Q: What does MACE-MPA-0 (machine-learned potential) give for Hf3Cr2C4N (R3m)?
A: The volume is 10.8 Å³ per atom.

Task: estimate the DFT-PBEsol result for Li10GeP2S12 (P42mc).
Answer: volume 18.8 Å³ per atom

Q: What does PBEsol+SOC give for Mo (Im-3m)?
A: The volume is 15.4 Å³ per atom.
Experimentally, Mo (Im-3m) has a volume of 15.57 Å³/atom (diffraction).

Task: estimate the PET-OMAD-S+D3(BJ) (machine-learned potential) result for C12H14N4O6Zn (P-1) (external pressure of 2 GPa).
Answer: volume 8.2 Å³ per atom
In experiments on C12H14N4O6Zn (P-1) at ambient pressure, the volume is 9.92 Å³/atom (293 K, diffraction).

Q: What does DFT-PBEsol give for SrCu2SnSb2 (P-3m1)?
A: The volume is 23.9 Å³ per atom.

Task: estimate the PET-MAD-S 1.6+D3(BJ) (machine-learned potential) result for In3Ga5Se5S3 (P3m1) (external pressure of 2 GPa).
Answer: volume 23.7 Å³ per atom

Task: estimate the DFT (LDA) result for NiAl3 (Pmmm) (-0.8% biaxial strain in the (001) plane).
Answer: volume 13.4 Å³ per atom

Q: What does DFT-PBEsol give for MgAgAlSe3 (Cm) (-1% uniaxial deformation along [010])?
A: The volume is 24.8 Å³ per atom.